DFT results

Crystal	Space group	Case	measured	Functional	Remark	Result
W3S5Se	Cm, No. 8	biaxial ε∥ = +1%, (001) plane	-	PBE+D3(BJ)	-	lattice parameter along the a axis 5.557 Å; cell length b 9.625 Å; unit cell dimension c 6.364 Å; mass per unit volume 8.060 g/cm³; mean nearest-neighbour distance 2.427 Å; shortest S–neighbor distance in the first coordination shell 2.411 Å
enargite-type Cu3PSe4	-	biaxial ε∥ = +0.5%, (100) plane	unstrained Cu3PSe4 (Pmn21): band gap = 1.35 eV (optical band gap)	HSEsol	-	calculated electronic band gap 1.05 eV
Ta3Ge5	Pmmm, No. 47	-	-	PET-OMat-S (machine-learned potential)	-	volume per atom 17.1 Å³/atom
FeIr3	Pm-3m, No. 221	-	-	PET-OMat-S (machine-learned potential)	not the ground state; without LO-TO splitting	top zone-centre optical mode 165 cm⁻¹
Hf2TiS3Se3	P3m1, No. 156	-	-	MACE-MPA-0+D3(BJ) (machine-learned potential)	-	lowest zone-centre optic mode frequency (negative when imaginary) 16.13 cm⁻¹
ordered VMoS2.5Se1.5	P3m1, No. 156	keeping the W2Mo2S5Se3 lattice	-	PBE+D3(BJ)	-	mean density of states in a window of roughly ±0.4 eV centred on EF 0.275 states/eV per atom; DOS spin polarization near EF -11.24 %; highest spin magnetic moment among all atomic sites 0.767 Bohr magnetons
YCuTe2	P3m1, No. 156	(10-10)-plane biaxial strain: +2.4%, cell clamped out of plane	-	DFT (LDA)	-	strain energy per atom 13.08 meV/atom; average in-plane stress (tensile positive) 3.125 GPa
paratellurite (TeO2)	-	-	-	DFT-PBEsol	-	hole effective mass (harmonic mean over directions) 1.716 m0
vacancy-ordered double perovskite Rb2PdI6	-	uniaxial [111] strain of +3%	-	HSE06+D3(BJ)	-	calculated electronic band gap 0.41 eV
InGaO3	Cm	-	-	DFT-PBEsol	-	me* 0.19 m0
B1 InN	-	uniaxial [001] strain of +1.5%	unstrained InN (P63mc): volume = 15.39 Å³/atom (diffraction)	GFN1-xTB (tight binding)	-	volume per atom 14.5 Å³/atom
TmNi2Si2	I4/mmm, No. 139	-	-	SCAN	-	highest spin magnetic moment among all atomic sites 1.769 Bohr magnetons
ordered W0.5Mo0.5O3	-	2D slab	-	rev-vdW-DF2	doubtful	VBM depth below vacuum 8.18 eV
Ga4Al3As6Bi	I-4m2, No. 119	-	-	DFT-PBEsol	-	formation enthalpy -0.26 eV/atom
La2ScTiO6	P4/mmm, No. 123	-	-	MACE-MPA-0 (machine-learned potential)	-	shear modulus (VRH average) 86.69 GPa; VRH Young's modulus 224.2 GPa; stiffness matrix element C11 290.0 GPa; stiffness matrix element C12 139.2 GPa; stiffness matrix element C13 110.1 GPa; stiffness matrix element C33 326.5 GPa
NaMnVF6	P42nm, No. 102	-	-	DFT-PBEsol	-	net spin moment 0.78 μB per atom
Fe3AuNi8	Pmmm, No. 47	-	-	EAM (force field)	-	bulk elastic modulus 149 GPa
LaYbAl2O6	P-3m1, No. 164	-	-	MACE-MPA-0 (machine-learned potential)	without LO-TO splitting	top zone-centre optical mode 716 cm⁻¹
SbTe	Fm-3m, No. 225	R-3m before relaxation	-	PBE+D3(BJ)	-	bulk elastic modulus 58 GPa
LiAlBr4	P-4m2, No. 115	-	-	PBE+D3(BJ)	without LO-TO splitting	top zone-centre optical mode 322 cm⁻¹
rhombohedral LaAlO3	R-3c, No. 167	keeping the DyAlO3 lattice	unstrained LaAlO3 (R-3c): band gap = 5.6 eV (single crystal, optical measurement)	DFT-HSE06	-	calculated minimum direct band gap 5.414 eV
NbSb2	C2/m, No. 12	-	volume = 22.25 Å³/atom (130 K, diffraction)	SevenNet-l3i5 (machine-learned potential)	-	volume per atom 23.1 Å³/atom
MgW	Cmmm, No. 65	biaxial ε∥ = +0.75%, (001) plane	unstrained MgW (P2/c): volume = 32.58 Å³/atom (diffraction)	PET-OMAD-S (machine-learned potential)	-	volume per atom 16.8 Å³/atom
ordered Sn0.5Ge0.5Se0.5Te0.5	Pmc21, No. 26	biaxial ε∥ = +2%, (100) plane	-	HSE03	-	calculated minimum direct band gap 1.041 eV
VPtTe4	P2/m, No. 10	-	-	MACE-MPA-0 (machine-learned potential)	doubtful: it includes the strain energy of another functional's geometry	formation enthalpy -0.34 eV/atom
ZrSSe	-	2D slab	-	DFT (LDA)	doubtful	electron affinity χ 5.34 eV
2H-LiNbS2	P63/mmc	-3.6% uniaxial strain along [11-20]	-	DFT-PBEsol	-	lowest zone-centre optic mode frequency (negative when imaginary) 61.09 cm⁻¹
InGaSeTe	P-6m2	+2.4% uniaxial strain along [11-20]	-	PBE+D3(BJ)	without LO-TO splitting	top zone-centre optical mode 272 cm⁻¹
H4MnO2Br2	C2/m	-	-	DFT-r2SCAN	not the ground state	net spin moment 0.56 μB per atom
TiPt3SSe7	P3m1, No. 156	biaxial ε∥ = +1.2%, (11-20) plane	-	PBE+D3(BJ)	-	strain component in the direction normal to (11-20) -0.625 %
Fe3Ni3C2	C2, No. 5	uniaxial [001] strain of -4.5%	-	DFT-PBEsol	-	mean density of states in a window of roughly ±0.2 eV centred on EF 0.806 states/eV per atom; DOS spin polarization near EF -32.93 %; highest spin magnetic moment among all atomic sites 1.829 Bohr magnetons; strain energy per atom 13.84 meV/atom; uniaxial stress (tension positive) -9.858 GPa
ordered SnSe1.25Te0.75	Pm, No. 6	keeping the W4Se5Te3 lattice	-	rev-vdW-DF2	-	mean nearest-neighbour distance 2.708 Å; mean Sn-site bond distance (CN = 6) 2.929 Å